Computed values

Al₂PCl (Pmn2₁, orthorhombic) was studied in RPBE+D3, where its volume per atom equals 25.3 Å³/atom.
Within DFT (PBE), Be₃MgO₄ (Cm, monoclinic) is found to have a volume per atom of 8.3 Å³/atom.
PtNi₇GeSi₃ (Pm, monoclinic) was studied in DFT-LDA, where its volume per atom equals 11.1 Å³/atom.
Experiment gives Ge (Fd-3m) a volume of 22.64 Å³/atom (298 K, diffraction). Within SevenNet-0 (machine-learned potential), Ge is found to have a volume per atom of 23.8 Å³/atom.
Within DFT-LDA, IrCo (P4/mmm, tetragonal) is found to have a volume per atom of 11.9 Å³/atom.
Ag₂MgGeTe₄ (C2, monoclinic) was studied in DFT-LDA, where its volume per atom equals 30.3 Å³/atom.
Within DFT (PBEsol), TaScC₂ (R3̄m, rhombohedral) is found to have a volume per atom of 11.4 Å³/atom.
Within DFT (PBE), Al₂ScY₃N₆ (C2, monoclinic) is found to have a volume per atom of 12.3 Å³/atom.
MoTiBa₃O₈ (R3m, rhombohedral) was studied in DFT (PBEsol), where its volume per atom equals 16.5 Å³/atom.
Within MACE-MPA-0 (machine-learned potential), Ta6CN5 (Amm2) is found to have a volume per atom of 11.3 Å³/atom.
In experiments on MgCl2 (P-3m1), the volume is 22.68 Å³/atom (diffraction). Within rev-vdW-DF2, β-MgCl2 (P-3m1) is found to have a volume per atom of 22.1 Å³/atom.
Within r2SCAN meta-GGA, PtTiSi (F4̄3m, cubic) is found to have a volume per atom of 16.8 Å³/atom.
IrWO₄ (Cmmm, orthorhombic) was studied in MACE-MPA-0 (machine-learned potential) (remark: doubtful: it relaxed to a cell whose proportions differ from the given one's by over 8%), where its volume per atom equals 11.7 Å³/atom.
Ti₂YS₄I (P4/mmm, tetragonal) was studied in MACE-MPA-0 (machine-learned potential) (remark: doubtful: it relaxed to a cell whose proportions differ from the given one's by over 8%), where its volume per atom equals 27.2 Å³/atom.
BiCuOTe (P4/nmm, tetragonal) was studied in PET-OMAD-S (machine-learned potential), where its volume per atom equals 19.1 Å³/atom.
Within PET-OMat-S (machine-learned potential), Ni2Cu3 (C2/m) is found to have a volume per atom of 11.3 Å³/atom.